Simulation summary

Experimentally, unstrained MgSiO3 (enstatite, Pbca) has a band gap of 8.8 eV (300 K, normal-incidence specular reflectance). We ran DFT-HSE06 on MgSiO3 post-perovskite in Cmcm (-2% uniaxial strain along [010]) and found that its theoretical bandgap energy is 7.19 eV.

As measured, unstrained Li2O (antifluorite, Fm-3m) has a highest zone-centre phonon of 520 cm⁻¹ (powder, Raman spectroscopy). We ran DFT-PBEsol on anticotunnite lithium oxide (uniaxial strain ε = +1.6% along [100]) (remark: without LO-TO splitting) and found that its maximum zone-center phonon frequency (no LO-TO splitting) is 664 1/cm.

When L12 PbPt3 is calculated with DFT-HSE06, the min. optical phonon freq. at Γ (imag. as negative) is 84.37 1/cm.

When tetragonal Pd4W in #87 (in the WNi4 lattice) is calculated with vdW-DF3-opt1, the theoretical bandgap energy is 0.00 eV.

When trigonal Sn2ZrS3Se3 in #156 (uniaxial strain ε = +0.75% along [11-20]) is calculated with SCAN+rVV10, the cell volume per atom is 24.7 A^3/atom.

We ran DFT-PBEsol on monoclinic Hg3NI3 in #6 and found that its min. optical phonon freq. at Γ (imag. as negative) is 15.96 1/cm.

We ran DFT-r2SCAN on Be4Se3O in Amm2 (remark: without LO-TO splitting) and found that its maximum zone-center phonon frequency (no LO-TO splitting) is 649 1/cm.

We ran DFT-PBEsol on trigonal Nb4CN3 in #164 and found that its bulk modulus K is 333 GPa.

We ran WC on L12 Pd3Ti ((001)-plane biaxial strain: -1%) (remark: without LO-TO splitting) and found that its maximum zone-center phonon frequency (no LO-TO splitting) is 230 1/cm.

We ran DFT-HSE06 on orthorhombic AlIn4P4As in #44 ((010)-plane biaxial strain: -1.5%) and found that its theoretical bandgap energy is 1.57 eV.

We ran DFT-PBEsol on trigonal Ca3Se2Te in #164 (pressurized to 2 GPa) and found that its theoretical E_g^dir is 2.140 eV.

We ran DFT-r2SCAN on tetragonal ZrGeSb in #129 (uniaxial strain ε = +1% along [001]) and found that its lattice parameter a is 3.816 Å, its unit-cell parameter c is 8.783 Å, its mass density is 7.418 g cm⁻³, its average nearest-neighbor distance ⟨d_NN⟩ is 2.856 Å, its shortest Ge–neighbor distance in the first coordination shell is 2.698 Å and its maximum first-shell bond length around germanium is 2.902 Å.